DFT results

BLYP predicts that orthorhombic Ca2VO3 (space group Immm) has a magnetic moment of 0.00 Bohr magnetons per atom.
r²SCAN+D3(BJ)-ATM gives rhombohedral CsOsF6 (space group R-3) (+3% uniaxial strain along [1-100], other dimensions held) a magnetic moment of 0.38 Bohr magnetons per atom.
GAM predicts that monoclinic Li2CdTi6C3 (space group Cm) has a magnetic moment of 0.04 Bohr magnetons per atom.
r2SCAN predicts that CuAu-I-type MnNi has a magnetic moment of 0.00 Bohr magnetons per atom.
LDA predicts that tetragonal Mn3Ga (+2% uniaxial strain along [001]) has a magnetic moment of 0.47 Bohr magnetons per atom. As measured, unstrained Mn3Ga (D022, I4/mmm) has a saturation moment per atom of 0.26 μB.
MS0 gives rhombohedral NbAgCo3Ni (space group R3m) (+1.5% biaxial strain in the (0001) plane) a magnetic moment of 0.54 Bohr magnetons per atom.
HSE06 gives cubic MgGd3O (space group Pm-3m) (remark: not the ground state) a magnetic moment of 4.41 Bohr magnetons per atom.
LDA gives rhombohedral Na2NiO2 (space group R-3m) a magnetic moment of 0.27 Bohr magnetons per atom.
OFR2 gives cubic CrFeCoGa (space group F-43m) (on the lattice of CrFeCoSi) (remark: doubtful) a magnetic moment of 0.50 Bohr magnetons per atom. In the lab, unstrained CrFeCoGa (cubic quaternary Heusler, LiMgPdSn type, F-43m) shows a saturation moment per atom of 0.5175 μB (8 K, magnetisation isotherm).
HSE06 gives monoclinic MgRuPb2O6 (space group C2/m) a magnetic moment of 0.20 Bohr magnetons per atom.
AM05 predicts that tetragonal Mn4Fe2GeSi (space group P-4m2) (at 4 GPa) (remark: doubtful) has a magnetic moment of 0.51 Bohr magnetons per atom.
PBEsol predicts that antiperovskite Co3InN has a magnetic moment of 0.52 Bohr magnetons per atom.